compound & symmetry & system & functional & average volume per atom [Å3/atom] & experimental value \\
\hline
AlB2-type chromium diboride & - & biaxially strained by +1.5% in the (11$\bar{2}$0) plane & HSE06 hybrid DFT & 8.2 & unstrained CrB2 (P6/mmm): volume = 7.82 Å³/atom (diffraction) \\
SrAgCuSi2 & I-4m2 & - & HSE06 hybrid DFT & 19.0 & - \\
trigonal KNaAg$_2$Se$_2$ & P$\bar{3}$m1 & - & r2SCAN meta-GGA & 24.5 & - \\
trigonal BaCaZn$_2$Ge$_2$ & P$\bar{3}$m1 & - & DFT (PBEsol) & 23.5 & - \\
wolframite-type gallium tantalate & P2/c & - & MACE-MPA-0+D3(BJ) (machine-learned potential) & 10.8 & - \\
orthorhombic magnesium aluminate & Cmcm & - & MACE-MPA-0+D3(BJ) (machine-learned potential) & 8.6 & MgAl2O4 (Fd-3m): volume = 9.42 Å³/atom (diffraction) \\
tetragonal SrPbCl$_4$ & P4/mmm & - & DFT-LDA & 26.4 & - \\
monoclinic Sr$_2$KTl$_3$O$_4$ & Cm & - & rVV10 & 21.3 & - \\
tetragonal TaRu$_5$Si$_4$ & P4/mmm & external pressure of 2 GPa & r2SCAN+SOC & 12.9 & - \\
orthorhombic ErWO$_4$ & Cmmm & - & MACE-MPA-0 (machine-learned potential) & 13.3 & - \\
orthorhombic ordered Sn$_{0.5}$Ge$_{0.5}$O$_2$ & Cmmm & biaxially strained by +1.5% in the (001) plane & r2SCAN meta-GGA & 10.9 & - \\
tetragonal tin dioxide & I$\bar{4}$2d & - & DFT (PBEsol) & 21.9 & SnO2 (P42/mnm): volume = 11.92 Å³/atom (diffraction) \\